Crystal  Space group  Theory  Remark  Result  experiment
CoCuAl3  R3m  SevenNet-l3i5 (machine-learned potential)  -  stiffness matrix element C44 36.89 GPa; Poisson's ratio (Voigt–Reuss–Hill average) 0.351; isotropic aggregate V_P 5.547 km/s; polycrystalline shear wave velocity 2.658 km/s; Debye characteristic temperature from elastic data 369.2 K  -
Y3Cu2Al  P4/mmm  SevenNet-0 (machine-learned potential)  -  stiffness matrix element C44 25.03 GPa; Poisson's ratio (Voigt–Reuss–Hill average) 0.354; isotropic aggregate V_P 4.381 km/s; polycrystalline shear wave velocity 2.085 km/s; Debye characteristic temperature from elastic data 249.0 K  -
AlGeO3  P-31m  SevenNet-l3i5 (machine-learned potential)  -  stiffness matrix element C44 36.25 GPa; Poisson's ratio (Voigt–Reuss–Hill average) 0.285; isotropic aggregate V_P 7.245 km/s; polycrystalline shear wave velocity 3.971 km/s; Debye characteristic temperature from elastic data 574.6 K  -
Br2Ca3ClP  P4/mmm  r2SCAN  -  stiffness matrix element C44 20.40 GPa; Poisson's ratio (Voigt–Reuss–Hill average) 0.225; isotropic aggregate V_P 5.168 km/s; polycrystalline shear wave velocity 3.078 km/s; Debye characteristic temperature from elastic data 333.9 K  -
CaO6SnTe  P312  MACE-MPA-0+D3(BJ) (machine-learned potential)  -  stiffness matrix element C44 46.77 GPa; Poisson's ratio (Voigt–Reuss–Hill average) 0.284; isotropic aggregate V_P 5.813 km/s; polycrystalline shear wave velocity 3.194 km/s; Debye characteristic temperature from elastic data 443.7 K  -
wurtzite mercury telluride  P63mc  PET-OMAD-S (machine-learned potential)  -  stiffness matrix element C44 8.95 GPa; Poisson's ratio (Voigt–Reuss–Hill average) 0.378; isotropic aggregate V_P 2.550 km/s; polycrystalline shear wave velocity 1.128 km/s; Debye characteristic temperature from elastic data 116.3 K  HgTe (F-43m): Poisson's ratio = 0.344 (isotropic average of measured elastic constants), longitudinal speed of sound = 2.76 km/s (298 K); HgTe (sphalerite, F-43m): Debye temperature = 142 K (0 K)
PtIn5  I4/mcm  PET-OMat-S (machine-learned potential)  -  stiffness matrix element C44 15.62 GPa; Poisson's ratio (Voigt–Reuss–Hill average) 0.331; isotropic aggregate V_P 2.997 km/s; polycrystalline shear wave velocity 1.506 km/s; Debye characteristic temperature from elastic data 174.1 K  -
Co4IrNiRh2  I4/mmm  MACE-MPA-0 (machine-learned potential)  -  stiffness matrix element C44 156.4 GPa; Γ-point frequency of the computational cell's topmost phonon branch 240.9 cm⁻¹; enthalpy of mixing ΔH_mix from the I4/mmm end members IrRh2Ni5 and IrRh2Co5 -6.920 meV atom⁻¹; Poisson's ratio (Voigt–Reuss–Hill average) 0.270; isotropic aggregate V_P 5.925 km/s; polycrystalline shear wave velocity 3.328 km/s  -
Co4Ga3Mg  R-3m  PET-OMat-S (machine-learned potential)  -  stiffness matrix element C44 70.23 GPa; Poisson's ratio (Voigt–Reuss–Hill average) 0.275; isotropic aggregate V_P 5.762 km/s; polycrystalline shear wave velocity 3.212 km/s; Debye characteristic temperature from elastic data 462.0 K  -
GaRu5Ti4  P4/mmm  PET-OMat-S (machine-learned potential)  -  stiffness matrix element C44 83.57 GPa; Poisson's ratio (Voigt–Reuss–Hill average) 0.284; isotropic aggregate V_P 6.211 km/s; polycrystalline shear wave velocity 3.411 km/s; Debye characteristic temperature from elastic data 464.5 K  -
Rh5Ru7  P-6m2  PET-OMat-S (machine-learned potential)  -  stiffness matrix element C44 100.9 GPa; Poisson's ratio (Voigt–Reuss–Hill average) 0.290  -
Al2BaPt2  P4/nmm  MACE-MPA-0 (machine-learned potential)  -  stiffness matrix element C44 36.43 GPa; Poisson's ratio (Voigt–Reuss–Hill average) 0.356; isotropic aggregate V_P 3.494 km/s; polycrystalline shear wave velocity 1.654 km/s; Debye characteristic temperature from elastic data 199.2 K  -
CrN5Ti2Zr2  I4/mmm  MACE-MPA-0 (machine-learned potential)  -  stiffness matrix element C44 89.80 GPa; Poisson's ratio (Voigt–Reuss–Hill average) 0.297; isotropic aggregate V_P 8.105 km/s; polycrystalline shear wave velocity 4.359 km/s; Debye characteristic temperature from elastic data 657.4 K  -
KScSeTe  R3m  PET-OMAD-S+D3(BJ) (machine-learned potential)  -  stiffness matrix element C44 31.71 GPa; Poisson's ratio (Voigt–Reuss–Hill average) 0.245; isotropic aggregate V_P 4.133 km/s; polycrystalline shear wave velocity 2.402 km/s; Debye characteristic temperature from elastic data 265.7 K  -
IrMgRuSn  F-43m  PBEsol  -  stiffness matrix element C44 116.5 GPa; Poisson's ratio (Voigt–Reuss–Hill average) 0.275; isotropic aggregate V_P 5.243 km/s; polycrystalline shear wave velocity 2.922 km/s; Debye characteristic temperature from elastic data 389.4 K  -
CoCu2Zr  I4/mmm  EAM (force field)  doubtful: it relaxed to a cell whose proportions differ from the given one's by over 8%  stiffness matrix element C44 55.50 GPa; Poisson's ratio (Voigt–Reuss–Hill average) 0.412; isotropic aggregate V_P 4.426 km/s; polycrystalline shear wave velocity 1.709 km/s; Debye characteristic temperature from elastic data 242.2 K  -